Calculated properties

With r²SCAN, we obtain for Al2Se2Te (No. 109) a volume of 28.9 Å³/atom.

With r²SCAN, we obtain for Mg2SSe2Zn (No. 36) a volume of 23.9 Å³/atom.

With r²SCAN, we obtain for BaMg2RhH8 (P-3m1) a volume of 11.0 Å³/atom.

Calculations on CoLa2Si (No. 11) with r²SCAN yield a volume of 25.3 Å³/atom.

With r2SCAN+rVV10, we obtain for CuCo2S4 (Fd-3m) a volume of 14.8 Å³/atom. When CuCo2S4 (Fd-3m) is measured, the volume is 15.14 Å³/atom (diffraction).

With HSE06, we obtain for Al2Cs2O9P2 (No. 2) a volume of 17.2 Å³/atom.

With r²SCAN, we obtain for MnNi4Y (No. 216) a volume of 13.6 Å³/atom.

Calculations on MnFe5 (P4/mmm) with r²SCAN yield a volume of 12.0 Å³/atom.

Calculations on C4WZr4 (No. 87) with r²SCAN yield a volume of 13.7 Å³/atom.

With r²SCAN, we obtain for Al3Hf2 (No. 43) a volume of 17.9 Å³/atom.

Calculations on Ti4Cd3 (I4/mmm) with r²SCAN yield a volume of 18.5 Å³/atom.

With r²SCAN, we obtain for molybdic oxide (No. 160) a volume of 14.2 Å³/atom. When MoO3 (Pnma) is measured, the volume is 12.69 Å³/atom (diffraction).

Calculations on BaFe2O12Se4 (No. 13) with HSE06 yield a volume of 15.0 Å³/atom. In the lab, BaFe2O12Se4 (P2/c) shows a volume of 14.66 Å³/atom (diffraction).

Calculations on Ir2LiSm2 (No. 71) with r²SCAN yield a volume of 20.7 Å³/atom.

Calculations on AlLiS4Sn (No. 82) with r2SCAN+rVV10 yield a volume of 22.8 Å³/atom.

With r²SCAN, we obtain for tetragonal sodium aluminium hydride a volume of 11.3 Å³/atom. As measured, it has a volume of 11.92 Å³/atom (diffraction).

With r²SCAN, we obtain for Cu2OsSc3 (No. 164) a volume of 16.7 Å³/atom.

With r2SCAN+rVV10, we obtain for AgHg2AlTe4 (I-4) a volume of 32.4 Å³/atom.

Calculations on Tutton salt Cs2Mg(SO4)2·6H2O with r2SCAN+U+rVV10 yield a volume of 11.3 Å³/atom. Measurements on it find a volume of 11.77 Å³/atom (293 K, diffraction).

Calculations on ThMoSi2 (Pnma) with r²SCAN yield a volume of 19.1 Å³/atom.

With r2SCAN+rVV10, we obtain for In2SeTe (No. 187) a volume of 32.5 Å³/atom.

With r²SCAN, we obtain for CuGaSSe (No. 9) a volume of 20.1 Å³/atom.

Calculations on O6RuScSr2 (No. 12) with HSE06 yield a volume of 12.6 Å³/atom.

Calculations on pyrite-type osmium(IV) sulfide (No. 205) with r²SCAN yield a volume of 14.9 Å³/atom. Measurements on it find a volume of 14.79 Å³/atom (diffraction).